Simulation summary

## ordered Ge₀.₃₇₅Si₀.₆₂₅ (Amm2, orthorhombic), -1.6% uniaxial strain along [010]
r2SCAN results
elastic strain energy: 2.794 meV atom⁻¹
uniaxial stress (tension positive): -2.670 GPa

## InGe (F4̄3m, cubic), at 4 GPa
MACE-MPA-0 (machine-learned potential) results
incompressibility: 53 GPa

## ordered W₀.₅Mo₀.₅ (Cmmm, orthorhombic)
r2SCAN results
remark: doubtful
⟨v_F⟩: 8.391 10⁵ m/s

## Ag₂AuSn (Pmm2, orthorhombic)
SevenNet-0 (machine-learned potential) results
incompressibility: 75 GPa

## tricobalt tellurate (R3̄, rhombohedral)
PBEsol results
atomic volume: 11 A^3/atom
experimental value: Co3TeO6 (C2/c): volume = 11.28 Å³/atom (292 K, diffraction)

## ScTaMgAs (Pmmn, orthorhombic), on the lattice of ScTaInAs
r2SCAN results
avg. NN distance r_NN: 2.628 Å
Mg-site bond length averaged over the 6 nearest neighbours: 2.971 Å

## GdFe₁₂B₆ (R3̄m, rhombohedral)
PBE+U results
enthalpy of formation: -0.3 eV atom⁻¹

## cubic cesium tin tribromide, +2.4% biaxial strain in the (001) plane, other dimensions held
r2SCAN results
computed E_gap: 0.7 eV

## ordered PbZr₀.₅Ti₀.₅O₃ (P4mm, tetragonal), -1% uniaxial strain along [001]
HSE03 results
computed lowest direct band-gap energy E_dir: 3.925 eV

## titania (P3₁21, trigonal)
HSE06 results
computed E_gap: 5.1 eV
experimental value: TiO2 (anatase, I41/amd): band gap = 3.2 eV

## Ga₂ScAlO₆ (P1, triclinic), +1.5% biaxial strain in the (100) plane
r2SCAN results
hole effective mass (harmonic mean over directions): 3.478 mₑ
elastic strain energy: 3.304 meV atom⁻¹
mean in-plane normal stress in the tension-positive convention: 3.213 GPa

## ordered Hf₀.₂₅Ti₀.₇₅Si (Pm, monoclinic)
r2SCAN results
DOS near E_F (about ±0.2 eV): 0.255 states/eV per atom

## ordered W₀.₅Mo₀.₅O₃, free-standing 2D crystal, -0.75% biaxial strain in its plane
LDA results
elastic strain energy: 1.653 meV atom⁻¹
mean in-plane stress (σ_xx + σ_yy)/2 (negative in compression): -2.108 N/m

## CeYIr₆B₄ (P6/mmm, hexagonal), on the lattice of CeYCo6B4
r2SCAN results
computed E_gap: 0.0 eV

## Ta₄Co₇Cu (C2/m, monoclinic)
revPBE results
atomic volume: 13 A^3/atom

## Mo₂RuCuAl₈ (Pmm2, orthorhombic)
PBE results
DOS near E_F (about ±0.4 eV): 0.470 states/eV per atom